Calculated properties

## Sn3S2Se (space group P-3m1), -0.5% uniaxial strain along [11-20]
PBEsol results
a: 4.110 Å
c: 10.09 Å
density ρ: 5.637 g/cm³
average nearest-neighbour interatomic distance: 2.890 Å
shortest S–neighbor distance in the first coordination shell: 2.876 Å
maximum distance from S to its first-shell neighbors: 2.882 Å

## L12 trinickel silicide
vdW-DF-C09 results
compression modulus: 230 GPa

## B2NP (space group P-6m2, hexagonal)
rev-vdW-DF2 results
C13: 3.03 GPa
C33: 34.58 GPa
C44: 10.57 GPa

## ZrNbCN (space group P4mm), -1.5% uniaxial strain along [001]
PW91 results
density of states within about 0.4 eV of the Fermi energy: 0.381 states/eV per atom

## CuBiTe2 (space group P3m1, trigonal)
PW91 results
remark: doubtful
average Fermi velocity: 3.634 10⁵ m/s

## Ru3Co2Ni3 (space group P-4m2, tetragonal)
PBEsol results
remark: doubtful
total magnetic moment per atom: 0.44 Bohr magnetons per atom

## cadmium(II) oxide (space group Fm-3m, cubic)
PET-MAD-S 1.6 (machine-learned potential) results
mean atomic volume: 13.0 Å3/atom
experiment: volume = 12.94 Å³/atom (diffraction)

## fluorite-type SnO2 (space group Fm-3m)
rigid-ion Morse (force field) results
isotropic shear modulus μ (Hill approximation): 99.45 GPa
Young's modulus E in the Hill approximation: 261.1 GPa
C11: 616.2 GPa
C12: 40.72 GPa
C44: 39.40 GPa
experiment: SnO2 (P42/mnm): shear modulus = 101.8 GPa (single crystal, average of measured elastic constants), Young's modulus = 230 GPa (typical, dense ceramic)

## W2S3Te (space group P3m1)
r2SCAN+rVV10 results
mean atomic volume: 19.8 Å3/atom

## fcc iridium (space group Fm-3m, cubic)
PBEsol results
C44: 282.4 GPa
isotropic Poisson ratio (VRH): 0.243
vL (polycrystal): 5.614 km s⁻¹
aggregate shear-wave velocity VS: 3.271 km s⁻¹
Debye temperature from elastic constants: 447.3 K
experiment: C44 = 256 GPa (single crystal, 300 K), Poisson's ratio = 0.26 (fcc, 298 K, annealed), longitudinal speed of sound = 5285 m/s, or 5.285 km/s (polycrystal, 293 K), transverse speed of sound = 3050 m/s (fcc), Debye temperature = 420 K (calorimetric, limit T to 0 K)

## PdPt (space group P4/mmm, tetragonal), on the lattice of NiPt
SevenNet-0 (machine-learned potential) results
lowest ω_opt(Γ) (< 0 if imaginary): 158.0 1/cm

## HfMoV2S8 (space group P2/m, monoclinic)
LDA results
mean Mo-site bond distance (CN = 6): 2.378 Å